1. ScNi2Al (space group Fm-3m), (110) surface, 4.2 Å film: DFT (PBEsol) γ_surf 1.5 J m-2
2. In3Al3N4As2 (space group Cm), neutral point defect V(In) (site 1 of 3), 36-atom cell, from the pure elements: DFT (LDA) (remark: doubtful: it includes the strain energy of another functional's geometry) defect formation enthalpy ΔH_f -0.2 eV
3. Ta2Fe3Ga (space group P6_3/mmc), (10-10) surface, 4.2 Å film: DFT (r2SCAN) N(E) within ~0.2 eV of E_F 0.675 states/eV per atom, spin polarization P close to the Fermi level 4.15 %, maximum site-projected spin moment 3.038 Bohr magnetons
4. La4YLuO9 (space group Cm), neutral point defect V(La) (site 3 of 4), 30-atom cell: hybrid DFT (HSE06) theoretical largest energy gap near the Fermi level 2.587 eV, theoretical energy of the lowest unoccupied state relative to the highest occupied state 2.262 eV, net magnetic moment of the simulation cell (spin only) 3 Bohr magnetons, maximum site-projected spin moment 0.717 Bohr magnetons
5. Cs2TlAs (space group P21/m), (010) surface, 7.5 Å film: DFT (r2SCAN) conduction band minimum below the vacuum level 1.7 eV
6. KIrS2, (11-20) film, about 11 Å thick (on the ordered crystal's own axes), with Ag for the outermost K: DFT (r2SCAN) theoretical band-gap energy 0.7 eV
7. Y3FeAg (space group P2_1/m), (010) surface, 3.8 Å film: DFT (r2SCAN) γ_surf 1.1 J m-2
8. Mn2CrGeN (space group I4/mcm), (100) surface, 5.2 Å film: DFT (r2SCAN) (remark: doubtful) work function 3.7 eV
9. Zr6O3N (space group R3): BLYP (remark: doubtful: it includes the strain energy of another functional's geometry) E_f -2.0 eV atom⁻¹
10. BaZn2Bi2 (space group I4/mmm): r2SCAN+SOC N(E) within ~0.4 eV of E_F 0.237 states/eV per atom
11. SrAg6Zn6 (space group C2/m), neutral Zn-on-Ag antisite (site 2 of 3), 26-atom cell: AM05 N(E) within ~0.4 eV of E_F 0.311 states/eV per atom
12. FeF2 (iron(II) fluoride) (space group C2/m): DFT (PBEsol) (remark: not the ground state) volume per atom 12 Å³ per atom; vs experimental value: FeF2 (P42/mnm): volume = 12.17 Å³/atom (diffraction)
13. Sc4Pt2AgZn (space group R-3m): DFT (PBEsol) N(E) within ~0.4 eV of E_F 0.687 states/eV per atom
14. In3GaAl3As7 (space group Imm2), neutral Al vacancy (site 2 of 3), 28-atom cell, from the pure elements: PET-OMAD-S (machine-learned potential) defect formation enthalpy ΔH_f 3.6 eV
15. olivine manganese(III) phosphate: PBE0 (remark: not the ground state) theoretical energy of the lowest unoccupied state relative to the highest occupied state 2.842 eV, maximum site-projected spin moment 3.467 Bohr magnetons
16. SnS2 (tin disulfide) (space group R-3m), point defect Ir(Sn) (site 1 of 2), 1 in 12: GAM net magnetic moment of the simulation cell (spin only) 1 Bohr magnetons, maximum site-projected spin moment 0.391 Bohr magnetons
17. MgCd2Zn3O6 (space group P31m): r2SCAN+D3(BJ) E_f -1.7 eV atom⁻¹
18. La2Sc2BiSb (space group I4mm): r2SCAN+D3(BJ) N(E) within ~0.4 eV of E_F 1.256 states/eV per atom
19. Cd2HgS3 (space group P6_3mc), point defect Sb(Cd) (site 2 of 2), 1 in 12: hybrid DFT (HSE06) (remark: doubtful) theoretical largest energy gap near the Fermi level 1.289 eV
20. Ba2ZnO2Cl2 (space group C2/m), neutral point defect V(Ba), 28-atom cell: DD-r2SCANH theoretical largest energy gap near the Fermi level 3.004 eV, theoretical energy of the lowest unoccupied state relative to the highest occupied state 2.802 eV, net magnetic moment of the simulation cell (spin only) 2 Bohr magnetons, maximum site-projected spin moment 0.797 Bohr magnetons
21. Mo2Rh2Pt5 (space group C2/m): hybrid DFT (HSE06) N(E) within ~0.2 eV of E_F 0.617 states/eV per atom
22. CuClI (space group C2/m), two-dimensional (2D) nanosheet, 2 layers: DFT (LDA) N(E) within ~0.2 eV of E_F 0.624 states/eV per atom
23. B2 PdAl, point defect Sn(Pd), 12.5% Sn: DFT (r2SCAN) N(E) within ~0.4 eV of E_F 0.224 states/eV per atom
24. BaPt2P3 (space group P21/c), Co substituting for Pt (site 1 of 3), 1 in 8: DFT (PBEsol) (remark: doubtful) net magnetic moment of the simulation cell (spin only) 0.500 Bohr magnetons, maximum site-projected spin moment 0.298 Bohr magnetons
25. In3GaP3As (space group Amm2), neutral point defect V(P) (next to 4 In), 32-atom cell: DFT (r2SCAN) average outward relaxation of the first-neighbor shell around the defect -0.298 Å, largest host-atom relaxation distance 0.408 Å
26. Zr2W2C3 (space group R-3m): hybrid DFT (HSE06) N(E) within ~0.2 eV of E_F 0.278 states/eV per atom
27. Mg3Sc4Cu (space group P4/mmm), neutral point defect Mg(Sc) (13-fold site), 32-atom cell, from the pure elements: DFT (PBEsol) defect formation enthalpy ΔH_f 0.2 eV
28. BaRhCu2 (space group R3m): DFT (PBEsol) (remark: without LO-TO splitting) highest Γ-point phonon frequency 239 cm-1
29. Rb2Na2Cd2Te3Se (space group Pm): hybrid DFT (HSE06) (remark: doubtful: it includes the strain energy of another functional's geometry) mixing energy relative to RbNaCdTe2 and RbNaCdSe2 in the P2/m structure 2.500 meV/atom
30. Ti8C2N (space group C2/m), (001) surface, 9.0 Å film: OFR2 work function 4.4 eV
31. ZrSnS2Te2, point defect Sb(S) (next to 2 Sn and 1 Zr) in a sheet, 1 in 12: DFT (PBEsol) (remark: doubtful) work function 5.4 eV
32. MgCd3SeSTe2 (space group Cm): B3PW91 (remark: doubtful: it includes the strain energy of another functional's geometry) mixing energy relative to MgCd3S2Te2 and MgCd3Se2Te2 in the Cm structure 0.267 meV/atom